Calculated properties

Task: estimate the GGA-PBEsol result for Ba2LaTaO6 (space group Fm-3m, No. 225).
Answer: Poisson's ratio (Voigt–Reuss–Hill average) 0.340, longitudinal sound velocity v_l (polycrystalline) 5.342 km s⁻¹, speed of sound (shear waves, polycrystal) 2.630 km s⁻¹ and Debye temperature Θ_D from the average sound velocity 347.1 K

Q: What does GGA-PBEsol give for CaSiO3 (space group Pm-3m, No. 221) (in the unit cell of PbSiO3)?
A: The Poisson's ratio (Voigt–Reuss–Hill average) is 0.185, the longitudinal sound velocity v_l (polycrystalline) is 8.794 km s⁻¹, the speed of sound (shear waves, polycrystal) is 5.468 km s⁻¹ and the Debye temperature Θ_D from the average sound velocity is 826.4 K.
Experimentally, unstrained CaSiO3 (wollastonite, P-1) has a longitudinal speed of sound of 7.48 km/s, a transverse speed of sound of 4.26 km/s and a Debye temperature of 594 K (from elastic constants).

Task: estimate the GGA-PBE result for CsCl-type CsBr (space group Pm-3m).
Answer: Poisson's ratio (Voigt–Reuss–Hill average) 0.289, longitudinal sound velocity v_l (polycrystalline) 2.568 km s⁻¹, speed of sound (shear waves, polycrystal) 1.399 km s⁻¹ and Debye temperature Θ_D from the average sound velocity 136.2 K
As measured, it has a Poisson's ratio of 0.262 (polycrystal, 260 K, Hill average computed from single-crystal elastic constants), a longitudinal speed of sound of 2.478 km/s (CsCl type, single crystal, 298 K, Hill average of single-crystal constants, ultrasonic pulse), a transverse speed of sound of 1.393 km/s (CsCl structure, polycrystal, derived from elastic constants and density, VRH average) and a Debye temperature of 145 K (single crystal).

Task: estimate the LDA result for ScN (space group Fm-3m, No. 225) (in the unit cell of TiN).
Answer: Poisson's ratio (Voigt–Reuss–Hill average) 0.261, longitudinal sound velocity v_l (polycrystalline) 12.06 km s⁻¹, speed of sound (shear waves, polycrystal) 6.863 km s⁻¹ and Debye temperature Θ_D from the average sound velocity 1089 K
As measured, unstrained ScN (Fm-3m) has a Debye temperature of 721 K.

Q: What does PBEsol+D3(BJ) give for zinc-blende MgSe?
A: The Poisson's ratio (Voigt–Reuss–Hill average) is 0.368, the longitudinal sound velocity v_l (polycrystalline) is 4.628 km s⁻¹, the speed of sound (shear waves, polycrystal) is 2.115 km s⁻¹ and the Debye temperature Θ_D from the average sound velocity is 239.9 K.

Task: estimate the GGA-PBE result for rock-salt InP (space group Fm-3m, No. 225).
Answer: Poisson's ratio (Voigt–Reuss–Hill average) 0.294, longitudinal sound velocity v_l (polycrystalline) 4.609 km s⁻¹, speed of sound (shear waves, polycrystal) 2.491 km s⁻¹ and Debye temperature Θ_D from the average sound velocity 298.8 K
Measurements on InP (F-43m) find a Poisson's ratio of 0.36 and a longitudinal speed of sound of 4.99 km/s. Measurements on InP (zincblende, F-43m) find a transverse speed of sound of 3.1 km/s (300 K) and a Debye temperature of 321 K (0 K).

Task: estimate the LDA result for cubic perovskite SrHfO3.
Answer: Poisson's ratio (Voigt–Reuss–Hill average) 0.248, longitudinal sound velocity v_l (polycrystalline) 6.651 km s⁻¹, speed of sound (shear waves, polycrystal) 3.849 km s⁻¹ and Debye temperature Θ_D from the average sound velocity 534.9 K
As measured, SrHfO3 (orthorhombic perovskite, Pnma) has a longitudinal speed of sound of 6118 m/s (ceramic, 298 K, 91% dense, ultrasonic pulse-echo), a transverse speed of sound of 3531 m/s (ceramic, 298 K, 91% dense, ultrasonic pulse-echo) and a Debye temperature of 490 K (ceramic, from elastic constants, 91% dense, ultrasonic pulse-echo).

Q: What does r²SCAN give for half-Heusler YNiSb?
A: The Poisson's ratio (Voigt–Reuss–Hill average) is 0.243, the longitudinal sound velocity v_l (polycrystalline) is 5.045 km s⁻¹, the speed of sound (shear waves, polycrystal) is 2.939 km s⁻¹ and the Debye temperature Θ_D from the average sound velocity is 350.9 K.

Task: estimate the WC result for rock-salt InN (space group Fm-3m).
Answer: Poisson's ratio (Voigt–Reuss–Hill average) 0.256, longitudinal sound velocity v_l (polycrystalline) 6.126 km s⁻¹, speed of sound (shear waves, polycrystal) 3.506 km s⁻¹ and Debye temperature Θ_D from the average sound velocity 499.3 K
In the lab, InN (wurtzite, P63mc) shows a Debye temperature of 660 K (calorimetric, calorimetry).

Q: What does r²SCAN give for CdS (space group F-43m, No. 216) (in the unit cell of CdSe)?
A: The Poisson's ratio (Voigt–Reuss–Hill average) is 0.254, the longitudinal sound velocity v_l (polycrystalline) is 3.726 km s⁻¹, the speed of sound (shear waves, polycrystal) is 2.138 km s⁻¹ and the Debye temperature Θ_D from the average sound velocity is 230.2 K.
In experiments on unstrained CdS (P63mc), the Debye temperature is 219 K. In experiments on unstrained CdS (hexagonal, P63mc), the Poisson's ratio is 0.38 (293 K, polycrystal average from single-crystal data). In experiments on unstrained CdS (wurtzite, P63mc), the longitudinal speed of sound is 4.24 km/s and the transverse speed of sound is 1.84 km/s.

Q: What does GGA-PBE give for GaRu3C (space group Pm-3m, No. 221) (in the unit cell of ZrRu3C)?
A: The Poisson's ratio (Voigt–Reuss–Hill average) is 0.278, the longitudinal sound velocity v_l (polycrystalline) is 5.993 km s⁻¹, the speed of sound (shear waves, polycrystal) is 3.322 km s⁻¹ and the Debye temperature Θ_D from the average sound velocity is 460.8 K.

Q: What does GGA-PBEsol give for B1 MgS?
A: The Poisson's ratio (Voigt–Reuss–Hill average) is 0.216, the longitudinal sound velocity v_l (polycrystalline) is 7.504 km s⁻¹, the speed of sound (shear waves, polycrystal) is 4.516 km s⁻¹ and the Debye temperature Θ_D from the average sound velocity is 574.0 K.

Q: What does PBE+U give for cubic perovskite CsMgF3?
A: The Poisson's ratio (Voigt–Reuss–Hill average) is 0.258, the longitudinal sound velocity v_l (polycrystalline) is 4.893 km s⁻¹, the speed of sound (shear waves, polycrystal) is 2.794 km s⁻¹ and the Debye temperature Θ_D from the average sound velocity is 372.1 K.

Task: estimate the GGA-PBE result for rock-salt CdTe.
Answer: Poisson's ratio (Voigt–Reuss–Hill average) 0.325, longitudinal sound velocity v_l (polycrystalline) 3.228 km s⁻¹, speed of sound (shear waves, polycrystal) 1.645 km s⁻¹ and Debye temperature Θ_D from the average sound velocity 179.1 K
As measured, CdTe (F-43m) has a longitudinal speed of sound of 3.08 km/s. As measured, CdTe (zincblende, F-43m) has a Poisson's ratio of 0.41, a transverse speed of sound of 1.7 km/s (300 K) and a Debye temperature of 160 K (calorimetric, low-temperature limit).

Q: What does GGA-PBE give for AgVO3 (space group Fd-3m, No. 227)?
A: The Poisson's ratio (Voigt–Reuss–Hill average) is 0.398, the longitudinal sound velocity v_l (polycrystalline) is 5.759 km s⁻¹, the speed of sound (shear waves, polycrystal) is 2.370 km s⁻¹ and the Debye temperature Θ_D from the average sound velocity is 345.2 K.

Task: estimate the r²SCAN result for ordered Al0.25In0.75N (space group Pm-3m, No. 221) (in the unit cell of ScIn3N4).
Answer: Poisson's ratio (Voigt–Reuss–Hill average) 0.240, longitudinal sound velocity v_l (polycrystalline) 6.321 km s⁻¹, speed of sound (shear waves, polycrystal) 3.696 km s⁻¹ and Debye temperature Θ_D from the average sound velocity 527.0 K

Q: What does GGA-PBE give for simple cubic Sb?
A: The Poisson's ratio (Voigt–Reuss–Hill average) is 0.322, the longitudinal sound velocity v_l (polycrystalline) is 3.592 km s⁻¹, the speed of sound (shear waves, polycrystal) is 1.841 km s⁻¹ and the Debye temperature Θ_D from the average sound velocity is 197.4 K.
In the lab, Sb (R-3m) shows a longitudinal speed of sound of 3.4 km/s and a transverse speed of sound of 1800 m/s (295 K). In the lab, Sb (rhombohedral, R-3m) shows a Debye temperature of 211 K (0 K). In the lab, Sb (α-As type, R-3m) shows a Poisson's ratio of 0.25.

Q: What does GGA-PBE give for half-Heusler NbFeSb?
A: The Poisson's ratio (Voigt–Reuss–Hill average) is 0.292, the longitudinal sound velocity v_l (polycrystalline) is 5.646 km s⁻¹, the speed of sound (shear waves, polycrystal) is 3.059 km s⁻¹ and the Debye temperature Θ_D from the average sound velocity is 390.6 K.
As measured, it has a Debye temperature of 375 K (polycrystal, calorimetric, C/T vs T² fit below 11 K).

Task: estimate the GGA-PBEsol result for Sr2TiMnO6 (space group Fm-3m, No. 225) (remark: not the ground state).
Answer: Poisson's ratio (Voigt–Reuss–Hill average) 0.241, longitudinal sound velocity v_l (polycrystalline) 7.935 km s⁻¹, speed of sound (shear waves, polycrystal) 4.638 km s⁻¹ and Debye temperature Θ_D from the average sound velocity 683.2 K

Task: estimate the LDA result for B1 GaN.
Answer: Poisson's ratio (Voigt–Reuss–Hill average) 0.218, longitudinal sound velocity v_l (polycrystalline) 8.101 km s⁻¹, speed of sound (shear waves, polycrystal) 4.866 km s⁻¹ and Debye temperature Θ_D from the average sound velocity 762.0 K
As measured, GaN (P63mc) has a Poisson's ratio of 0.23 (biaxial strain, survey of literature data, x-ray lattice strain) and a transverse speed of sound of 4.444 km/s (single crystal, average of measured single-crystal elastic constants). As measured, GaN (wurtzite, P63mc) has a longitudinal speed of sound of 8 km/s and a Debye temperature of 600 K.

Q: What does GGA-PBEsol give for L12 Cu3Ag (space group Pm-3m)?
A: The Poisson's ratio (Voigt–Reuss–Hill average) is 0.348, the longitudinal sound velocity v_l (polycrystalline) is 4.737 km s⁻¹, the speed of sound (shear waves, polycrystal) is 2.285 km s⁻¹ and the Debye temperature Θ_D from the average sound velocity is 327.5 K.

Task: estimate the GGA-PBEsol result for MgO (space group Fm-3m).
Answer: Poisson's ratio (Voigt–Reuss–Hill average) 0.186, longitudinal sound velocity v_l (polycrystalline) 9.537 km s⁻¹, speed of sound (shear waves, polycrystal) 5.921 km s⁻¹ and Debye temperature Θ_D from the average sound velocity 922.2 K
Measurements on it find a Poisson's ratio of 0.18 (295 K, Voigt-Reuss-Hill average of measured elastic constants), a longitudinal speed of sound of 9.7 km/s (rock salt, polycrystal), a transverse speed of sound of 6.05 km/s (periclase, 298 K, isotropic aggregate (VRH)) and a Debye temperature of 946 K (calorimetric, low-temperature limit).

Task: estimate the GGA-PBEsol result for rock-salt HfC.
Answer: Poisson's ratio (Voigt–Reuss–Hill average) 0.199, longitudinal sound velocity v_l (polycrystalline) 6.302 km s⁻¹, speed of sound (shear waves, polycrystal) 3.862 km s⁻¹ and Debye temperature Θ_D from the average sound velocity 549.7 K
When it is measured, the Poisson's ratio is 0.17 (298 K) and the Debye temperature is 553 K (from elastic constants, per gram-atom basis, average or preferred value).

Task: estimate the GGA-PBE result for ZnO (space group F-43m, No. 216).
Answer: Poisson's ratio (Voigt–Reuss–Hill average) 0.358, longitudinal sound velocity v_l (polycrystalline) 5.795 km s⁻¹, speed of sound (shear waves, polycrystal) 2.724 km s⁻¹ and Debye temperature Θ_D from the average sound velocity 395.1 K
Experimentally, ZnO (P63mc) has a transverse speed of sound of 2.945 km/s (300 K). Experimentally, ZnO (hexagonal, point group 6mm, P63mc) has a longitudinal speed of sound of 6400 m/s (single crystal, extensional mode). Experimentally, ZnO (wurtzite, P63mc) has a Poisson's ratio of 0.353 (single crystal, average computed from measured stiffnesses) and a Debye temperature of 416 K (extrapolated to 0 K).

Q: What does r²SCAN give for YAl2 (space group Fd-3m)?
A: The Poisson's ratio (Voigt–Reuss–Hill average) is 0.192, the longitudinal sound velocity v_l (polycrystalline) is 6.671 km s⁻¹, the speed of sound (shear waves, polycrystal) is 4.120 km s⁻¹ and the Debye temperature Θ_D from the average sound velocity is 497.1 K.
Experiment gives it a Debye temperature of 289 K (MgCu2 type, from Bloch-Grüneisen fit to resistivity, Bloch-Grüneisen resistivity fit).

Q: What does r²SCAN give for cubic MoO3 (in the unit cell of OsO3)?
A: The Poisson's ratio (Voigt–Reuss–Hill average) is 0.300, the longitudinal sound velocity v_l (polycrystalline) is 10.00 km s⁻¹, the speed of sound (shear waves, polycrystal) is 5.341 km s⁻¹ and the Debye temperature Θ_D from the average sound velocity is 756.1 K.
Experimentally, unstrained MoO3 (Pnma) has a Debye temperature of 340 K (calorimetric, specific heat).

Task: estimate the r²SCAN result for cubic SrTiO3 (space group Pm-3m, No. 221).
Answer: Poisson's ratio (Voigt–Reuss–Hill average) 0.235, longitudinal sound velocity v_l (polycrystalline) 8.358 km s⁻¹, speed of sound (shear waves, polycrystal) 4.916 km s⁻¹ and Debye temperature Θ_D from the average sound velocity 708.6 K
Experiment gives SrTiO3 (Pm-3m) a Poisson's ratio of 0.23, a longitudinal speed of sound of 8.03 km/s (perovskite, isotropic aggregate), a transverse speed of sound of 4.778 km/s (perovskite, 298 K, Hill average of single-crystal elastic constants, ultrasonic pulse) and a Debye temperature of 689.6 K (perovskite, 298 K, from elastic constants, from room-temperature elastic constants).

Task: estimate the GGA-PBE result for zinc-blende GaAs (space group F-43m).
Answer: Poisson's ratio (Voigt–Reuss–Hill average) 0.227, Vickers hardness (empirical model) 6.119 GPa, longitudinal sound velocity v_l (polycrystalline) 4.764 km s⁻¹, speed of sound (shear waves, polycrystal) 2.832 km s⁻¹ and Debye temperature Θ_D from the average sound velocity 324.7 K
When it is measured, the Poisson's ratio is 0.24, the Knoop hardness is 750 kgf/mm² (300 K), the longitudinal speed of sound is 5.24 km/s, the transverse speed of sound is 3.35 km/s (300 K) and the Debye temperature is 344 K (zincblende, 300 K).

Task: estimate the GGA-PBE result for alpha-cristobalite SiO2 (space group P4_12_12, No. 92) (remark: doubtful).
Answer: Poisson's ratio (Voigt–Reuss–Hill average) -0.223
Experiment gives it a Poisson's ratio of -0.169 (alpha cristobalite).

Q: What does GGA-PBE give for AlB3P4 (space group P-43m, No. 215)?
A: The Poisson's ratio (Voigt–Reuss–Hill average) is 0.188, the Vickers hardness (empirical model) is 15.44 GPa, the longitudinal sound velocity v_l (polycrystalline) is 9.875 km s⁻¹, the speed of sound (shear waves, polycrystal) is 6.121 km s⁻¹ and the Debye temperature Θ_D from the average sound velocity is 834.9 K.

Task: estimate the GGA-PBE result for ordered Cs0.5Rb0.5Au (space group Fm-3m, No. 225).
Answer: Poisson's ratio (Voigt–Reuss–Hill average) 0.267, longitudinal sound velocity v_l (polycrystalline) 1.729 km s⁻¹, speed of sound (shear waves, polycrystal) 0.975 km s⁻¹ and Debye temperature Θ_D from the average sound velocity 94.65 K

Q: What does GGA-PBEsol give for BaHF (space group F-43m, No. 216)?
A: The Poisson's ratio (Voigt–Reuss–Hill average) is 0.280, the longitudinal sound velocity v_l (polycrystalline) is 4.191 km s⁻¹, the speed of sound (shear waves, polycrystal) is 2.315 km s⁻¹ and the Debye temperature Θ_D from the average sound velocity is 283.4 K.